Computed values

With PBEsol, we obtain for Mo2TiHfSi4(100) surface (C2/m) (12.5 Å slab) a density of states within about 0.2 eV of the Fermi energy of 0.429 states/eV per atom.

With LDA, we obtain for In4Ga2P3Sb3 (C2) a cell volume per atom of 26.9 Å^3/atom.

Calculations on the (110) surface of HfSiO4 (I41/amd) (7.0 Å film) with LDA yield an electron affinity of 3.94 eV.

With r²SCAN+D3(BJ), we obtain for In substituting for Mo (In_Mo) (site 1 of 2) in Mo3WSe8 (P-6m2) (1-in-9 replacement) a unit-cell edge length a of 3.339 Å, a c-axis lattice parameter of 26.01 Å, an average nearest-neighbor distance at the 6-coordinate dopant site of 2.727 Å and a ΔV/V (per-atom volumes) of 2.159 %.

With rev-vdW-DF2, we obtain for a freestanding sheet of PtSnSSe3 (C2/m) (2 ML) a valence band maximum below the vacuum level of 5.66 eV.

Calculations on RuCo3Ni2 (Pmmm) with PBEsol yield a bulk modulus K of 243 GPa.

Calculations on a film with its surfaces parallel to the (11-20) planes of Ga2AsSb (~8 Å thick ({110} of the parent cubic lattice)) with LDA yield an electron affinity of 4.22 eV.

Calculations on CrAl3Zn2S8 (R-3m) with PBE yield a cell volume per atom of 18.2 Å^3/atom.

Calculations on GeSnSTe(11-20) surface (R3m) (8.3 Å slab) with SCAN yield a valence band maximum below the vacuum level of 4.99 eV.

With BLYP, we obtain for TaNaO3 (R-3) a cell volume per atom of 13.7 Å^3/atom. In experiments on TaNaO3 (Pnma), the volume is 12.54 Å³/atom (diffraction).

With LDA, we obtain for CuAu-ordered InGaSb2 (P-4m2) an energy relative to the composition-weighted average of InSb and GaSb in their F-43m forms of 14.02 meV/atom.

With PBE, we obtain for the (110) surface of zinc-blende GaAs (F-43m) (12.2 Å film) an electron affinity of 4.04 eV. Measurements on it find an electron affinity of 4.07 eV (single crystal, (110) face, photoelectric threshold minus gap).

With PBE, we obtain for Sb substituting for Te (Sb_Te) in a sheet of WSTe (x_Sb = 8.33%) a height difference Δz between the highest and lowest atoms of 3.450 Å, an average nearest-neighbor distance at the 3-coordinate dopant site of 2.789 Å and a relative variation of the area per atom of 0.574 %.

Calculations on PdNiSi2(100) surface (P2_1) (9.0 Å slab) with PBEsol yield a work function of 4.98 eV.

Calculations on rutile SnO2(001) surface (P4_2/mnm) (9.7 Å slab) with rigid-ion Morse (force field) yield a surface formation energy of 2.50 J/m2.

Calculations on vanadium substituting for Hf (site 2 of 2) in ZrHf3O8 (Amm2) (1-in-6 replacement) with LAK yield a total magnetic moment per cell of 0.999 Bohr magnetons and a largest local magnetic moment (spin contribution) of 0.986 Bohr magnetons.

With rev-vdW-DF2, we obtain for CdI2-type FeBr2 a unit-cell edge length a of 3.674 Å, a c-axis lattice parameter of 6.214 Å, a density of 4.930 g cm⁻³, a ⟨dNN⟩ of 2.602 Å and a mean interlayer spacing ⟨d⟩ of 6.215 Å. Measurements on it find a = 3.74, c = 6.171 Å (hexagonal) and a density of 4.6 g/cm³.

Calculations on Sn2Ge3Si7 (Cm) with GFN1-xTB (tight binding) yield a cell volume per atom of 24.0 Å^3/atom.

With PBE, we obtain for Tl3Gd (Pm-3m) a calculated bandgap of 0.00 eV.

Calculations on Ag substituting for Rh (Ag_Rh) (14-fold site) in BiRh4ZrLi2 (R-3m) (x_Ag = 25%) with LDA yield a density of states within about 0.4 eV of the Fermi energy of 0.443 states/eV per atom.

With PBEsol, we obtain for a neutral Ni vacancy in PdNiSi4 (R-3m) (24-atom cell) a density of states within about 0.4 eV of the Fermi energy of 0.324 states/eV per atom.

With LDA, we obtain for a freestanding sheet of TiHf2Se6 (R-3) (1-layer) a density of states within about 0.2 eV of the Fermi energy of 0.140 states/eV per atom.

With PBEsol, we obtain for S substituting for P (S_P) in CoMnP (Pnma) (x_S = 25%) a unit-cell edge length a of 5.808 Å, a lattice parameter b of 3.397 Å, a c-axis lattice parameter of 6.573 Å, an average nearest-neighbor distance at the 9-coordinate dopant site of 2.328 Å and a ΔV/V (per-atom volumes) of -0.191 %.

Calculations on PtTiSi2(100) surface (Pmn2_1) (4.0 Å slab) with PBEsol yield a surface formation energy of 1.36 J/m2.

With PBE, we obtain for GaBSb2(11-20) surface (R3m) (8.1 Å slab) a valence band maximum below the vacuum level of 4.62 eV.

Calculations on a freestanding sheet of MoWS2Se2 (Cm) (3 ML) with HSE06@PBE yield a calculated direct gap Eg,dir of 1.960 eV. Experiment gives MoWS2Se2 (alloy, P63/mmc) an optical gap of 1.74 eV (nanostructure, UV-Vis absorbance).

With PET-OMat-S (machine-learned potential), we obtain for Al3Ag(100) surface (C2/m) (9.6 Å slab) a surface formation energy of 0.64 J/m2.

With PBEsol, we obtain for the (11-20) surface of CuPt-ordered Ga2PAs (R3m) (3.9 Å film) (remark: doubtful: it includes the strain energy of another functional's geometry) a surface formation energy of 0.62 J/m2.

With PBE, we obtain for Ga substituting for Ge (next to 2 Ge and 2 Si) in SiGe (Pmma) (1 in 16) a unit-cell edge length a of 3.968 Å, a lattice parameter b of 3.961 Å, a c-axis lattice parameter of 11.27 Å, an average nearest-neighbor distance at the 4-coordinate dopant site of 2.442 Å and a ΔV/V (per-atom volumes) of 0.214 %.

Calculations on the (110) surface of TiRu2Cu (P4/mmm) (4.3 Å film) with r2SCAN yield a work function of 4.13 eV.

With PBEsol, we obtain for Te substituting for Br in LiNaClBr (R3m) (under -1.5% of biaxial strain in the (0001) plane, 1 in 7) a total magnetic moment per cell of 1 Bohr magnetons and a largest local magnetic moment (spin contribution) of 0.742 Bohr magnetons.

With PBEsol, we obtain for SnZrSi2O8 (P1) an average electron effective mass of 1.42 m₀.